With DFT (r2SCAN), we obtain for PbAu₃Sc₄Ba in P4/nmm, tetragonal a volume per atom of 25 Å^3/atom.
Calculations on Ba4Ge4H in Pmmn with r2SCAN+rVV10 yield a volume per atom of 29 Å^3/atom.
With DFT (r2SCAN), we obtain for Pt₂LaSi₂ in P4/nmm, tetragonal a volume per atom of 18 Å^3/atom.
With DFT (r2SCAN), we obtain for NiNa₃H₅ in Cmcm, orthorhombic a volume per atom of 11 Å^3/atom.
Calculations on K2CuRhCl6 in C2/m with rev-vdW-DF2 yield a volume per atom of 24 Å^3/atom.
With DFT (r2SCAN), we obtain for BaMgF4 in Cmc21 a volume per atom of 14 Å^3/atom. In experiments on it, the volume is 14.43 Å³/atom (10 K, diffraction).
Calculations on Sc₂LiPo₂Te₂ in P3̄m1, trigonal with r2SCAN+rVV10 yield a volume per atom of 29 Å^3/atom.
Calculations on CuNiThGe₂ in I4̄m2, tetragonal with DFT (r2SCAN) yield a volume per atom of 17 Å^3/atom.